Computed values

SevenNet-l3i5 (machine-learned potential) run on Sb2O5 (No. 14) (remark: doubtful) finished: volume per atom = 12.0 A^3/atom; vs measured: Sb2O5 (C2/c): volume 11.37 Å³/atom (diffraction)
GFN1-xTB (tight binding) run on 3R-MoS2, at 4 gigapascals (remark: doubtful: it relaxed to a cell whose proportions differ from the given one's by over 8%; without LO-TO splitting) finished: highest phonon wavenumber at q = 0 (without LO–TO splitting) = 417 1/cm; vs measured: MoS2 (P63/mmc) at ambient pressure: highest zone-centre phonon 470 cm⁻¹ (300 K, infrared reflectivity)
PBEsol run on Al2O3 (No. 160) finished: volume per atom = 9.1 A^3/atom; vs measured: Al2O3 (R-3c): volume 8.47 Å³/atom (diffraction)
PBEsol run on NbTi3Si4 (No. 47), +1.2% (001) biaxial strain finished: density of states N(E) averaged over approximately E_F ± 0.2 eV = 0.613 states/eV per atom, E_strain = 1.998 meV atom⁻¹, ⟨σ_∥⟩ (tension positive) = 1.885 GPa
PBEsol run on Si2GeO6 (C2) finished: m_e* = 0.52 mₑ
PBEsol run on WMoN2 (No. 25) finished: density of states N(E) averaged over approximately E_F ± 0.2 eV = 0.508 states/eV per atom, mean Fermi velocity ⟨v_F⟩ = 5.596 10⁵ m/s
rSCAN run on WPdGe (No. 189) finished: density of states N(E) averaged over approximately E_F ± 0.2 eV = 0.622 states/eV per atom
HSE06 run on Na2Ta4O11 (No. 167) finished: theoretical minimum vertical band gap = 5.100 eV; vs measured: smallest direct gap 4.5 eV (powder, UV-vis diffuse reflectance)